{"formula": "YGaTe", "sg": "P-3m1", "xc": "r2SCAN", "elastic shear modulus [GPa]": 15, "elastic modulus (E) [GPa]": 38}
{"formula": "PbSnF4", "sg": "P4/mmm", "xc": "r2SCAN", "elastic shear modulus [GPa]": 23, "elastic modulus (E) [GPa]": 63}
{"formula": "CsAcO2", "sg": "R-3m", "xc": "r2SCAN+rVV10", "elastic shear modulus [GPa]": 31, "elastic modulus (E) [GPa]": 80}
{"formula": "Ni2Mo3O8", "sg": "P63mc", "xc": "r2SCAN+rVV10", "elastic shear modulus [GPa]": 48, "elastic modulus (E) [GPa]": 134}
{"formula": "SnV2O4", "sg": "P1", "xc": "r2SCAN", "elastic shear modulus [GPa]": 18, "elastic modulus (E) [GPa]": 45}
{"formula": "Th2RhP", "sg": "Cmcm", "xc": "r2SCAN", "elastic shear modulus [GPa]": 32, "elastic modulus (E) [GPa]": 88}
{"formula": "Cs4TeO5", "sg": "C2", "xc": "r2SCAN", "elastic shear modulus [GPa]": 11, "elastic modulus (E) [GPa]": 28}
{"formula": "SiS2", "sg": "P42/nmc", "xc": "r2SCAN", "elastic shear modulus [GPa]": 18, "elastic modulus (E) [GPa]": 45}
{"formula": "HfSiO4", "sg": "P21/c", "xc": "r2SCAN", "elastic shear modulus [GPa]": 75, "elastic modulus (E) [GPa]": 199, "experimental value": "HfSiO4 (I41/amd): Young's modulus 297 GPa (powder, nanoindentation)"}
{"formula": "Ni2Ga3", "sg": "Cm", "xc": "r2SCAN", "elastic shear modulus [GPa]": 66, "elastic modulus (E) [GPa]": 170}
{"formula": "Y2Te3", "sg": "C2/m", "xc": "r2SCAN+D4", "elastic shear modulus [GPa]": 11, "elastic modulus (E) [GPa]": 28}
{"formula": "HoPt8", "sg": "I4/mmm", "xc": "r2SCAN", "elastic shear modulus [GPa]": 78, "elastic modulus (E) [GPa]": 211}
{"formula": "TaW2Co2NiB3", "sg": "Pnma", "xc": "r2SCAN", "elastic shear modulus [GPa]": 203, "elastic modulus (E) [GPa]": 507}
{"formula": "ZnSnS2Cl2", "sg": "P-3m1", "xc": "r2SCAN+rVV10", "elastic shear modulus [GPa]": 17, "elastic modulus (E) [GPa]": 44}
{"formula": "2H-NbSe2", "xc": "r2SCAN+rVV10", "elastic shear modulus [GPa]": 25, "elastic modulus (E) [GPa]": 63}
{"formula": "Mn15Co21Zn2", "sg": "P-1", "xc": "r2SCAN", "elastic shear modulus [GPa]": 99, "elastic modulus (E) [GPa]": 245}